Simulation summary

At the r²SCAN, with independent particles level, Pt3Fe13 (space group #38) shows an optical constant k of the film at 248 nm of 2.25 and a refractive index n of the film at 248 nm of 1.39. At the GGA-PBEsol level, B27 HfB shows an E_form of -0.78 eV/atom. In the lab, HfB (phase not stated) shows a formation enthalpy of -47 kcal/mol (298 K). According to r²SCAN+rVV10, the ZrTe5(041) surface (space group #63) has a γ_surf of 0.23 J/m^2. At the r²SCAN+rVV10 level, the Bi-II(11-1) surface (remark: perhaps lowered by a distortion) shows a γ_surf of 0.43 J/m^2. Experimentally, Bi (phase not stated) has a mean surface energy of 0.5 J/m² (513 K). At the r²SCAN+rVV10 level, HgMg2Se3 (space group #44) shows an E_form of -1.03 eV/atom. According to HSE, FeHoO3 (space group #62) (remark: 4f levels left out) has a computed band gap of 3.64 eV. In experiments on FeHoO3 (Pnma), the optical gap is 2.07 eV (taking the gap as direct, at room temperature, from a Tauc plot of absorbance, on a polycrystal). According to HSE06 with spin-orbit coupling where it matters, over all directions, Ga4GeSb2Se (space group #121) has a me* of 0.10 m_e. At the r²SCAN level, Cu8Si (space group #139) shows an elastic shear modulus of 53 GPa and an E-modulus of 144 GPa. At the r²SCAN level, orthorhombic ZnGeN2 (space group #33) shows a computed Kane parameter Ep for the transition across the lowest direct bandgap of 3.15 eV. At the r²SCAN+rVV10 level, In2Mg3Se6 (space group #146) shows an E_form of -1.08 eV/atom. At the r²SCAN level, KOsF6 (space group R-3) shows a volume of 14.6 Å3/atom. Measurements on it find a volume of 15.14 Å³/atom (diffraction). According to r²SCAN, BiSc3Te2 (space group Immm) has a r2SCAN plasma frequency of 4.15 eV, a r2SCAN square-wire resistivity ρ (w = 8 nm, T = 300 K) of 49.6 micro-ohm cm, a phonon contribution to the resistivity at 77 K (Ziman formula, r2SCAN meta-GGA) of 7.44 micro-ohm cm, a r2SCAN Drude scattering time τ at 300 K of 6.9 fs, a phonon-limited temperature coefficient of resistivity α (r2SCAN, 300 K) of 0.352 % per K and a ratio of the largest to the smallest principal resistivity calculated with r2SCAN of 1.13. According to r²SCAN+U, Fe3MnO5 (space group #63) has a volume of 10.2 Å3/atom. According to r²SCAN, NbScGd2O7 (space group #74) has a computed band gap of 3.08 eV. At the r²SCAN level, SnHf3 (space group #194) shows a volume of 21.5 Å3/atom. At the r²SCAN level, Nb2Zr2C3 (space group #12) shows a r2SCAN λ⟨ω²⟩ with spin-orbit correction where applied of 633 meV², a logarithmic moment ω_log of the Eliashberg spectral function at the r2SCAN level, after any spin-orbit correction of 33.3 meV and a depairing critical current density in the clean limit of 0.00 MA/cm². According to r²SCAN, MoSc6O12 (space group #148) has a lattice thermal conductivity along the a axis at 300 K from the Boltzmann transport equation with r2SCAN of 4.43 W/m·K, a b-axis lattice thermal conductivity at 300 K from the Boltzmann transport equation with r2SCAN of 4.43 W/m·K, a lattice thermal conductivity along the c axis at 300 K (BTE, r2SCAN) of 6.18 W/m·K, a MFP below which phonons contribute 50% of κ_lat at 300 K (r²SCAN, BTE) of 39.1 nm, an isotropic average of the lattice thermal conductivity tensor at 300 K without isotopic disorder (phonon Boltzmann equation, r2SCAN meta-GGA) of 5.02 W/m·K and a four-phonon scattering fraction for heat-carrying modes at 300 K from the Boltzmann transport equation with r2SCAN of 10.6 %. According to r²SCAN+rVV10, Sn2Cs3I7 (space group #139) has an E_form of -1.17 eV/atom. According to r²SCAN, MnCrP2 (space group #26) has a computed band gap of 0.00 eV. According to AMSET without the carriers' screening of phonons (r²SCAN's bands fitted to HSE06's, with spin-orbit coupling), AgCuIn10S16 (space group P-4m2) has a Fröhlich scattering fraction for electrons in the impurity-free crystal at 600 K of 98 %, a ratio of the maximum n-type power factor along the best axis to the worst-axis power factor at the same carrier concentration (AMSET, 600 K) of 1.0, an AMSET-calculated best-axis power factor (PF) at 600 K, maximized over electron concentration of 3.8 μW/(cm K²), an electron conductivity σn at 600 K (10¹⁹ electrons/cm³, AMSET) of 161 S/cm and an electron mobility at n = 10¹⁹ cm⁻³ and 600 K (AMSET) of 101 cm²/Vs. At the r²SCAN level, the HfAgRbTe3(10-2) surface (space group #11) shows a γ_surf of 0.27 J/m^2. At the r²SCAN level, Ti4AlC3 (space group P63/mmc) shows a theoretical density of 4.38 g/cm³, an energy above the convex hull of competing phases of -2 meV/atom, a cohesion energy of 6.56 eV/atom and a density of states at the Fermi energy of 0.23 per eV per atom. At the r²SCAN level, Fe2Tm3Ge3 (space group #63) (remark: 4f moments left out) shows a total magnetic moment per atom of 0.04 μB/atom. At the r²SCAN level, InNb2B (space group #194) shows a compression modulus of 153 GPa. According to AMSET without the carriers' screening of phonons (r²SCAN's bands fitted to HSE06's, with spin-orbit coupling), PbSb2Te4 (space group #166) has a S (AMSET, ne = 10¹⁹ cm⁻³, T = 600 K) of -220 μV K⁻¹, an inverse electron lifetime due to polar phonons in the impurity-free crystal at 600 K of 47.9 per ps, a Fröhlich scattering fraction for electrons in the impurity-free crystal at 600 K of 91 % and an electron conductivity σn at 600 K (10¹⁹ electrons/cm³, AMSET) of 335 S/cm. At the r²SCAN level, Zr2Ge (space group I4/mcm) shows a ρλ product of 18.8 10⁻¹⁶ Ω m², a ρλ along the best axis of 11.4 10⁻¹⁶ Ω m², a resistivity × electron MFP, worst axis of 28.1 10⁻¹⁶ Ω m² and a net transport spin polarization along the majority-spin direction of 0.00 %. At the r²SCANh level, TaRbS5 (space group #14) shows a high-frequency relative permittivity of 4.88, a frequency of the lowest Γ-point optical mode of 16 cm⁻¹ and a maximum zone-center phonon frequency with LO-TO splitting of 535 cm⁻¹. At the HSE level, GaCuTeS (space group #9) (temperature: 300) shows a lattice thermal conductivity (LTC) along the highest-LTC direction, HSE06-BTE, 300 K of 8.09 W/m·K, a direction-averaged LTC in the isotopically pure limit at 300 K (phonon BTE at the HSE06 level) of 7.03 W/m·K, a 4-phonon scattering normalised by total scattering for heat-transporting modes at 300 K (phonon Boltzmann equation, HSE06 hybrid DFT) of 11.9 %, a MFP below which phonons contribute 50% of κ_lat at 300 K (HSE06, BTE) of 158.8 nm, an a-axis lattice thermal conductivity at 300 K (BTE, HSE06) of 6.85 W/m·K and a BTE-calculated LTC along the b axis at 300 K using HSE06 of 5.93 W/m·K. According to r²SCAN+rVV10, the CaBaSi(101) surface (space group #62) has a γ_surf of 0.68 J/m^2. At the r²SCAN+U+rVV10 level, VCuO4 (space group #74) shows a computed band gap of 0.57 eV. At the r²SCAN level, the (221) surface of Mg3ZnTe4 (space group P-43m) shows a γ_surf of 0.51 J/m^2. At the r²SCAN+rVV10, harmonic level, Y2BaSe4 (space group #62) shows an ω_min at cell-doubling q-points (r2SCAN, negative if imaginary) of 23 cm⁻¹, a max. phonon frequency at q = 0 (r2SCAN, without NAC) of 230 cm⁻¹, a r2SCAN wavenumber of the lowest Γ-point optical phonon (negative when imaginary) of 40 cm⁻¹, a first moment of the normalized r2SCAN phonon density of states of 129 cm⁻¹, a r2SCAN ZPE of 24.0 meV/atom and a top-to-bottom frequency ratio of the lowest-lying gap in the r2SCAN+vdW phonon spectrum (set to 1 in the absence of a gap) of 1.